Simulation summary

phonons alone in r2SCAN, at 300 K predicts that CsAcHg4 (P6/mmm) has an electronic mean free path ℓ at T = 300 K calculated with r²SCAN of 5.1 nm.
an independent-particle absorption spectrum (r2SCAN, shifted to HSE06's gap) predicts that antiferroelectric sodium cyanide (gap: HSE06, wavelength: 589, thickness: 500) has a calculated optical absorption edge minus bandgap of 0.25 eV, a polarization anisotropy of the absorption onset of 0.19 eV, an α(589 nm) of 0.00 per μm, a theoretical maximum solar cell efficiency for a film 500 nm thick of 0.0 % and an Abbe number V_d of 48.1.
a calculation of effective masses (r2SCAN on HSE06's structure, without spin-orbit coupling) gives BaSrTiO4 (I4mm) a highest hole effective mass in any crystal direction of 2.52 m₀, an energy separation to the next band at the valence band maximum of 0.54 eV, a minimum CB to CB+1 separation ΔE_min around the CBM of 0.83 eV and a minimum energy spacing between the highest and second-highest valence bands near the band edge of 0.04 eV.
Measurements on PbTe (Fm-3m) find a volume of 33.36 Å³/atom (120 K, diffraction). DFT-r2SCAN gives altaite (lead monotelluride) a volume of 34.9 Å³/atom.
DFT-r2SCAN gives TaTcSb (F-43m) a volume of 20.0 Å³/atom.
r2SCAN+rVV10 gives ThRuBi (F-43m) a maximum local moment m_max of 0.34 μ_B, a magnetization of 0.11 T, a magnitude of the spin polarisation of the Fermi-level density of states of 49 % and a magnetic energy difference ΔE = E_other − E_FM (lowest-energy other order) of 11 meV per magnetic atom.
r2SCAN+rVV10 predicts that LiAgRa2F6 (Fm-3m) (remark: without LO-TO splitting) has an ω_max(Γ) of 460 cm^-1.
DFT-PBEsol predicts that RaTiN2 (P4/nmm) (temperature: 300) has a proportion of heat-carrying phonon scattering caused by 4-phonon interactions at 300 K (Peierls-Boltzmann equation, DFT-PBEsol) of 8 % and a Λ_50 (PBEsol phonon BTE, 300 K) of 22.3 nm.
r2SCAN+rVV10 gives K4Po2Te (R-3m) (remark: without LO-TO splitting) an ω_max(Γ) of 124 cm^-1.
r2SCAN, of the electrons alone, at long wavelengths predicts that strontium gallium tantalate (I4/m) has an index of refraction (n) of 2.042 and a birefringence of 0.009.
DFT-r2SCAN predicts that K2BiScTe4 (P2/m) has a calculated minimum direct band gap of 1.86 eV.
DFT-r2SCAN predicts that columbium has an E_f of 0.00 eV per atom.
DFT-PBEsol predicts that Sr2Zn3 (Cmcm) (wavelength: 555, thickness: 10) has a CIE 1976 colour parameter b* of 10, a CIE 1976 a,b chroma of 10, a solar absorptance of a flat surface of 29 %, a T_vis (daylight, 10 nm thick film) of 48 %, a width of the spectral range with hyperbolic behavior of 0.00 eV and a polarization-dependent reflectance difference (555 nm) of 34 points.
r2SCAN, for the best-conducting or the mean polarisation predicts that LiGaAl (I4mm) has a lowest plasmon resonance energy (max-conductivity or avg. polarization) of 13.69 eV.
DFT-HSE06 gives pyrargyrite (Ag3SbS3) (R3c) a calculated minimum direct band gap of 2.32 eV.
the Bethe-Salpeter equation (on r2SCAN's bands) gives TiAs2O7 (C2) (gap: G0W0) a S_1 exciton binding energy (BSE) of 1.380 eV, an energy offset ΔE of the lowest optically bright exciton from the lowest singlet state of 126 meV, an offset above S_1 of the lowest singlet exciton that is not optically dark of 0.000 meV, a first bright exciton's total oscillator strength of 0.28 per nm³, a first bright exciton's oscillator strength in its most strongly absorbed polarisation of 0.8 per nm³ and a singlet–triplet exchange splitting of the lowest exciton of 94.6 meV.
r2SCAN+rVV10, for the best-conducting or the mean polarisation gives Li5Pt2 (P4/mbm) (wavelength: 633, thickness: 10) a lowest plasmon resonance energy (max-conductivity or avg. polarization) of 7.42 eV and a photon energy at which the imaginary part of the interband dielectric function reaches 1 (highest-conductivity polarization or polarization average) of 0.73 eV.
r2SCAN with the coupling to phonons predicts that Zr4Ni4TlPb3 (P-43m) has a γ (r2SCAN) of 15.27 mJ/(mol K²).
r2SCAN+rVV10 gives NaGa5Ge (P4/nmm) a maximum plasma frequency over all directions of 7.67 eV and a plasma frequency spread Δω_p (max − min) of 5.61 eV.
DFT-HSE06 gives CaGeI4 (P21/m) a calculated minimum direct band gap of 3.25 eV.
r2SCAN+rVV10 gives hydridosilsesquioxane (P6mm) a net spin moment of 0.00 Bohr magnetons per atom.
In experiments on Y2WO6 (P212121), the volume is 12.98 Å³/atom (diffraction). r2SCAN+rVV10 predicts that Y2WO6 (P2/c) has a volume of 12.3 Å³/atom.
DFT-r2SCAN gives AsPO4 (P21) a static relative permittivity of 20.3.
DFT-PBEsol predicts that CaRuB (P4/nmm) has a ρ_calc of 4.05 g/cm3 and a density of states at the Fermi level of 0.58 per eV per atom.
DFT-PBEsol gives trinickel phosphide (R3) a current spin polarization (I_maj − I_min)/(I_maj + I_min) of 0.0 %.
DFT-r2SCAN predicts that AlRhO3 (P63/mmc) has a ρ_calc of 5.98 g/cm3, an energy relative to the most stable decomposition products of 20 meV per atom and an E_coh of 5.59 eV per atom.
r2SCAN+rVV10 predicts that Cs2Sn2O3 (Pm-3m) has a net spin moment of 0.00 Bohr magnetons per atom.
DFT-r2SCAN predicts that Y3Th12P16 (Im-3m) has an optical transmission window width above the lowest-energy plasmon of 0.00 eV, a width of the spectral range with hyperbolic behavior of 0.00 eV, a CIE 1976 a,b chroma of 2, a color coordinate L* of 61, a CIELAB a* of 0.00 and a CIE 1976 colour parameter b* of -2.
DFT-r2SCAN gives BaSr2TiO5 (Immm) an E_f of -3.21 eV per atom.
In experiments on Cd(SCN)2 (phase not stated), the formation enthalpy is 12.43 kcal/mol (298 K). DFT-r2SCAN predicts that cadmium dithiocyanate (Pm) has an E_f of 0.11 eV per atom.
r2SCAN+rVV10 predicts that stannite Ag2CdGeSe4 has a net spin moment of 0.00 Bohr magnetons per atom.
DFT-r2SCAN predicts that InSnF3 (P4/nmm) has an E_f of -2.12 eV per atom.